Dy2CuAu [Fm-3m] by PET-OMat-S (machine-learned potential) -> ΔE_f -0.56 eV/atom
TiMo2Mn intermetallic [F-43m], on the lattice of WMo2Mn by AM05 -> density of electronic states g(E) within roughly 0.2 eV on either side of the Fermi level 0.719 states/eV per atom, average band velocity magnitude at E_F 4.048 10⁵ m/s
lithium nickel oxide (Li2NiO2) [R-3m] by DFT (r2SCAN) -> max. atomic spin moment m_s 1.643 μB
ZnIn2 intermetallic [I4/mcm], on the lattice of AgIn2 by DFT (r2SCAN) -> avg. NN distance r_NN 2.924 angstrom, average Zn-site bond length (10 nearest neighbors) 2.935 angstrom
InHSe [P-1] by PET-MAD-S 1.6+D3(BJ) (machine-learned potential) (remark: without LO-TO splitting) -> top zone-centre optical mode 4340 cm^-1
Ta3MoW4 intermetallic [P4/mmm] by DFT (r2SCAN) -> density 17.26 g/cc, avg. NN distance r_NN 2.767 angstrom, lattice constant a 3.203 angstrom, unit-cell parameter c 12.88 angstrom, average Mo-site bond length (8 nearest neighbors) 2.745 angstrom
AlSc2In [Cmcm] by DFT-PBEsol (remark: doubtful: this method may have relaxed the cell to another structure than the given one) -> electron-phonon coupling strength λ 0.214, electron mean free path λ (300 K) 8.726 nm
calcium silver sulfide (CaAg2S2) [I4/mmm] by DFT-PBEsol -> mean atomic volume 19.5 Å³/atom
SrScSn intermetallic [P4/nmm] by PET-OMAD-S (machine-learned potential) -> Voigt–Reuss–Hill shear modulus 22.07 GPa, Young's modulus (Voigt–Reuss–Hill average) 56.07 GPa, single-crystal elastic constant C11 68.19 GPa, single-crystal elastic constant C12 24.09 GPa, single-crystal elastic constant C13 29.90 GPa, single-crystal elastic constant C33 62.49 GPa
InBAl3Sb5 [Imm2] by PET-OMat-S (machine-learned potential) -> ΔE_f 0.08 eV/atom
wurtzite magnesium selenide by PET-OMat-S (machine-learned potential) -> mean atomic volume 27.0 Å³/atom
Br2ICl [C2/m], -1.5% biaxial strain in the (001) plane by GLLB-SC -> computed minimum direct band gap 2.400 eV
TaAsO [P21/c] by DFT (LDA) -> density of electronic states g(E) within roughly 0.4 eV on either side of the Fermi level 0.424 states/eV per atom
3R-silver indium oxide, +1.2% uniaxial strain along [1-100] by HSEsol -> computed band gap 1.63 eV; vs measured: unstrained AgInO2 (R-3m): optical gap = 1.9 eV (optical onset)
Mo2Co3Cu intermetallic [P-6m2] by DFT (r2SCAN) -> density 9.432 g/cc, avg. NN distance r_NN 2.572 angstrom, lattice constant a 2.647 angstrom, unit-cell parameter c 12.54 angstrom, average Cu-site bond length (12 nearest neighbors) 2.590 angstrom
tin mercury magnesium telluride (SnHg2MgTe4) [I-4] by hybrid DFT (HSE06) -> computed minimum direct band gap 1.569 eV
double perovskite LiLa2TaO6 by DD-r²SCANH -> computed minimum direct band gap 6.532 eV
LaY3O6 [Cm] by MACE-MPA-0+D3(BJ) (machine-learned potential) -> Y2O3–La2O3 mixing energy (C2/m endmembers as reference) 17.46 meV per atom
scandium aluminum nitride (Sc3Al2N5) [R-3m], +2% biaxial strain in the (0001) plane by hybrid DFT (HSE06) -> computed band gap 1.56 eV
As2SSe2 [C2/m] by vdW-DF2 -> min. optical phonon freq. at Γ (imag. as negative) -30.37 cm^-1
sodium rubidium tantalum sulfide (NaRbTa2S4) [P-3m1] by DFT (r2SCAN) -> density 6.446 g/cc, avg. NN distance r_NN 2.630 angstrom, lattice constant a 3.426 angstrom, unit-cell parameter c 15.17 angstrom, average Rb-site bond length (6 nearest neighbors) 3.207 angstrom
TaNb3S8 [C2/m] by r²SCAN+D3(BJ) -> density 5.131 g/cc, avg. NN distance r_NN 2.465 angstrom, lattice constant a 11.68 angstrom, unit-cell edge length b 6.740 angstrom, unit-cell parameter c 8.293 angstrom, lattice parameter β (conventional cell) 134.7 deg
Ga5AsSb4 [R3m] by PET-OMAD-S (machine-learned potential) -> single-crystal elastic constant C44 24.08 GPa, ν (Hill average) 0.273, Vickers hardness H_V from an empirical formula 4.114 GPa, longitudinal sound velocity v_l (polycrystalline) 3.970 km/s, isotropic aggregate V_S 2.219 km/s, Debye temperature (elastic) 244.2 K
InGa2AlN2P2 [Pm] by DFT (r2SCAN) -> min. optical phonon freq. at Γ (imag. as negative) 75.46 cm^-1